DFT results

At the r2SCAN+rVV10 level, P4O7S (P-1) shows a K0 of 12 GPa. At the r2SCANh level, ZrMoO5 (C2/c) shows a theoretical minimum direct band gap of 3.39 eV, a theoretical band gap with SOC of 3.35 eV, a mass per unit volume of 3.85 g/cm³ and an energy above the convex hull of competing phases of 90 meV per atom. At the r2SCAN+rVV10 level, Nb2Ru6B(100) surface (Fm-3m) shows a surface energy of 3.35 J/m2. At the r²SCAN level, Sb10S3 (R-3m) shows an average C_abs/V of a small sphere in water (λ = 400–700 nm) of 8.3 μm² per μm³. At the r²SCAN level, ordered Ga0.5Al0.5N (Pna21) (temperature: 300) shows a lattice thermal conductivity along [001] at 300 K obtained by solving the BTE with r2SCAN force constants of 110.67 W/(m·K). At the HSEsol level, Tl2SeBr6 (I4/m) shows a theoretical minimum direct band gap of 2.73 eV, a theoretical band gap with SOC of 2.36 eV, a mass per unit volume of 5.93 g/cm³ and an energy above the convex hull of competing phases of 7 meV per atom. According to Boltzmann equation in r2SCAN, Co3Sn7 (Im-3m) (temperature: 300) has a mean fractional phonon linewidth ⟨Γ/ω⟩ at T = 300 K from r²SCAN of 2.8 % and a relative coherence contribution to the lattice thermal conductivity at 300 K (BTE, r2SCAN) of 11.80 %. According to r2SCAN+U, perovskite NaFeF3 has a shear elastic modulus of 25 GPa and an E-modulus of 68 GPa. According to r²SCAN, Ba3NiTa2O9 (P-3m1) has a volume per atom of 13.6 Å^3/atom. As measured, it has a volume of 13.53 Å³/atom (diffraction). According to r²SCAN, Y2S3 (R-3c) has a volume per atom of 25.4 Å^3/atom. Measurements on Y2S3 (P21/m) find a volume of 23.57 Å³/atom (293 K, diffraction). According to r2SCAN+rVV10, the (010) surface of NaAuP (Cmce) has a surface energy of 0.33 J/m2. At the r²SCAN level, Rb2Ce3O6 (C2/m) shows a K0 of 61 GPa.